{"formula": "lithium arsenide", "sg": "P63/mmc", "xc": "PBEsol", "volume [Å³/atom]": 16, "measured": "volume 16.27 Å³/atom (diffraction)"}
{"formula": "Mg2PbSiSb4", "sg": "I-4", "xc": "HSE06", "calculated band gap [eV]": 0.7}
{"formula": "Cu6As2O6SeS", "sg": "R3", "xc": "HSE06", "remark": "doubtful: it relaxed to a cell whose proportions differ from the given one's by over 8%", "calculated band gap [eV]": 0.8}
{"formula": "Cu2PdZn3", "sg": "P4/mmm", "xc": "r2SCAN", "density of states within about 0.2 eV of the Fermi level [states/eV per atom]": 0.285, "Drude plasma energy (mean over directions) [eV]": 8.170, "Drude plasma energy (in the basal plane) [eV]": 8.416, "Drude plasma energy (along c) [eV]": 7.653, "resistivity times mean free path, ρλ (mean over directions) [10⁻¹⁶ Ω m²]": 8.225, "resistivity times mean free path, ρλ (in the basal plane) [10⁻¹⁶ Ω m²]": 7.594}